Within DFT-LDA, As2CsMg4Sb in P4/mmm is found to have a calculated direct band gap of 0.834 eV.
tetragonal BaO4W was studied in revPBE0, where its calculated direct band gap equals 7.178 eV.
In the lab, unstrained As2S3 (phase not stated) shows a smallest direct gap of 2.9 eV (single crystal, 10 K, strong direct-transition edge, optical absorption). Within revM11, orpiment (As2S3) (-3.6% uniaxial strain parallel to [001]) is found to have a calculated direct band gap of 8.027 eV.
PtS6SnTi in R3 (-1% biaxial strain parallel to (0001)) was studied in rev-vdW-DF2, where its calculated direct band gap equals 0.910 eV.
Within HSE06 hybrid DFT, AsCsNa2 in Fm-3m is found to have a calculated direct band gap of 1.187 eV.
AlGa4N8ScY2 in Amm2 (-3% uniaxial strain parallel to [001]) was studied in HSE06 hybrid DFT, where its calculated direct band gap equals 2.921 eV and its median of the energy distribution of optical transitions equals 7.655 eV.
Cl3OP in Pmn2_1 was studied in MVS, where its calculated direct band gap equals 5.807 eV.
O4PtTi in P2/m was studied in HSE06 hybrid DFT (remark: doubtful), where its calculated direct band gap equals 1.347 eV.
Within HSE06 hybrid DFT, Al4BPAs4 in Imm2 is found to have a calculated direct band gap of 1.412 eV.
In the lab, Bi2S3 (Pnma) shows a smallest direct gap of 1.7 eV (electrodeposited film). Within HSE06+D3(BJ), bismuthinite (Bi2S3) in Pnma is found to have a calculated direct band gap of 2.059 eV.
Within BEEF-vdW, BrCa2IO4Y2 in P4mm is found to have a calculated direct band gap of 2.993 eV.
Br3Na2Tl in Immm was studied in mBEEF, where its calculated direct band gap equals 3.884 eV.
Within HSE06+D3(BJ), B2NP in Pmma is found to have a calculated direct band gap of 1.322 eV.
Within HSE06 hybrid DFT, Hf4O11Sr4 in Amm2 (with the lattice vectors of Sr4Ti4O11) is found to have a calculated direct band gap of 1.943 eV and a median of the energy distribution of optical transitions of 9.214 eV.
When BaMoO4 (I41/a) is measured, the optical gap is 4.43 eV (at an unstated temperature, by optical absorption, on a single crystal). Within EV93, scheelite-type BaMoO4 (+3% uniaxial deformation along [100], cell otherwise fixed) is found to have a calculated direct band gap of 4.285 eV.
InGa3PSb3 in Amm2 (+3% biaxial strain in the (100) plane, other dimensions held) was studied in HSE06 hybrid DFT, where its calculated direct band gap equals 0.155 eV.
Within r2SCAN0, C4Te6 in P21/c is found to have a calculated direct band gap of 1.687 eV.
Within r2SCANh, Cd6S5Se in C222 is found to have a calculated direct band gap of 1.985 eV.
C9H11NO3 in P1 (at 1 GPa) was studied in evGW0@r2SCAN, where its calculated direct band gap equals 6.077 eV.
Within HSE06 hybrid DFT, Au2S4W in I-42m is found to have a calculated direct band gap of 1.791 eV.
Experiment gives Kr (solid, Fm-3m) at ambient pressure a band gap of 11.6 eV (single crystal). Kr in Fm-3m (pressure: 8 GPa) was studied in HISS, where its calculated direct band gap equals 9.900 eV and its median of the energy distribution of optical transitions equals 14.53 eV.
AlAsSSe3 in P1 (-0.8% uniaxial strain parallel to [010]) was studied in QSGW, where its calculated direct band gap equals 3.072 eV.
Measurements on CdS (P63mc) at ambient pressure find a band gap of 2.5 eV (298 K). Measurements on CdS (wurtzite, P63mc) at ambient pressure find a hole mass of 0.8 m_e. Within HSE06 hybrid DFT, CdS in R3m (pressure: 3 GPa) is found to have a calculated direct band gap of 2.266 eV and a hole effective mass mh* harmonically averaged over directions of 0.398 m_e.
Within HSE03, Sr3PbO4 in Pm-3m (on the lattice of Sr3CaO4) is found to have a calculated direct band gap of 1.908 eV.
Within HSE06 hybrid DFT, CaO3Zn2 in Immm is found to have a calculated direct band gap of 3.608 eV, a polycrystalline shear modulus in the Voigt-Reuss-Hill approximation of 55.38 GPa, a Hill-averaged Young's modulus of 146.2 GPa, a Poisson's ratio νH in the Hill approximation of 0.320, a longitudinal acoustic velocity (polycrystalline average) of 6.318 km s⁻¹ and an aggregate shear-wave velocity VS of 3.253 km s⁻¹.
AlSBr in P3m1 was studied in DFT-LDA, where its calculated direct band gap equals 2.233 eV.
Cd4FeHf in F-43m (with the lattice vectors of HfFeZn4) was studied in BLYP, where its calculated direct band gap equals 0.716 eV.
Ba3OP2Zn in P4/mmm (pressure: 1.5 GPa) was studied in HSE06 hybrid DFT, where its calculated direct band gap equals 1.167 eV and its hole effective mass mh* harmonically averaged over directions equals 0.358 m_e.
BaSrSc4O8 in P-31m was studied in DD-r2SCANH, where its calculated direct band gap equals 6.807 eV.
Within HSE06 hybrid DFT, KNa4I5 in Immm is found to have a calculated direct band gap of 4.578 eV.
Measurements on BaCu2Se2 (Pnma) find a band gap of 1.63 eV (diffuse reflectance). Within evGW0@r2SCAN, BaCu2Se2 in Pnma is found to have a calculated direct band gap of 1.204 eV.
Experiment gives Bi2OS2 (P4/nmm) an optical gap of 0.99 eV (from a Tauc plot that assumes a direct transition, at an unstated temperature, by diffuse reflectance, on a powder). Within HSE06+D3, Bi2OS2 in P4/nmm (-0.75% biaxial strain parallel to (001)) is found to have a calculated direct band gap of 1.324 eV, an E_strain of 1.795 meV/atom and a ⟨σ∥⟩ (tension positive) of -1.529 GPa.